Computed values

crystal  symmetry  case  theory  result  experimental value
MoRuCo  Amm2  +1% biaxial strain in the (001) plane  MACE-MPA-0 (machine-learned potential)  E$_{strained}$ − E$_{unstrained}$ 3.628 meV atom⁻¹; mean in-plane stress σ$_∥$ (positive = tensile) 4.258 GPa  -
BaSrTl4O4  P2/m  -  DFT (LDA)  m$_e$* 0.26 m0  -
Cs$_2$InCrCl$_6$  Fm-3m, no. 225  at the lattice parameters of Cs$_2$InCrBr$_6$  PBEsol+DMFT  calculated electronic band gap 2.1 eV  -
MgCuAgZn$_6$  Cm, no. 8  -  DFT-r2SCAN  mean density of states in a window of roughly ±0.2 eV centred on E$_F$ 0.242 states/eV per atom  -
SrCd$_2$Bi$_2$  P-3m1, no. 164  -  MACE-MPA-0 (machine-learned potential)  frequency of the lowest Γ-point optical mode (negative values denote imaginary frequencies) 32.57 cm⁻¹  -
Pt$_2$ZnGe$_2$  P-3m1, no. 164  P = 2 GPa  DFT-PBEsol  volume per atom 16 Å^3/atom  -
HfNi3  Pmmn  -  DFT-HSE06  ΔE$_f$ -0.4 eV/atom  HfNi3 (P63/mmc): formation enthalpy = -200 kJ/mol
Sc$_2$H$_2$FBr$_3$  P3m1, no. 156  -  MN12-SX  calculated minimum direct band gap 4.257 eV  -
CsCdAlP2  C2/m  -  HSEsol  calculated minimum direct band gap 1.684 eV  -
Re$_5$Al  Cmmm, no. 65  -  SevenNet-l3i5 (machine-learned potential)  shear modulus (VRH average) 51.02 GPa; E$_{VRH}$ 144.8 GPa; Poisson's ratio (Hill) 0.419; polycrystalline longitudinal sound velocity 4.551 km s⁻¹; shear sound speed (polycrystalline) 1.700 km s⁻¹; Θ$_D$ (elastic) 232.8 K  -
MgInCoCl$_6$  P312, no. 149  -  DFT-r2SCAN  m$_e$* 1.98 m0  -
SnC  R-3m, no. 166  at the lattice parameters of GeC  PBEsol+D3(BJ)+SOC  mean density of states in a window of roughly ±0.2 eV centred on E$_F$ 0.132 states/eV per atom  -
antifluorite Mg$_2$Ge  Fm-3m, no. 225  -  vdW-DF-cx  calculated electronic band gap 0.4 eV  band gap = 0.57 eV (optical indirect gap)
cubic RbCdF$_3$  Pm-3m, no. 221  -  G0W0+BSE  lowest direct exciton binding energy 1.350 eV; lowest bright exciton energy 6.583 eV; strong-absorption edge at α = 10 × 10⁴ cm⁻¹ 6.360 eV; optical reflectivity at a wavelength of 589 nm 4.264 %; refractive index at a wavelength of 589 nm 1.520  -
Pt$_5$Al$_3$  Pbam, no. 55  -  DFT-PBEsol  bulk elastic modulus 224 GPa  -
V5Ge  P-62m  -  HISS  calculated electronic band gap 0.0 eV  -